DFT results

1. AlScO3 (space group C2/m): rigid-ion Morse (force field) mean atomic volume 10.9 Å³ per atom [observed: AlScO3 (Pnma): volume 9.30 Å³/atom (293 K, diffraction)]
2. ordered Ga0.75Al0.25N (space group Pmc21): GFN1-xTB (tight binding) mean atomic volume 12.8 Å³ per atom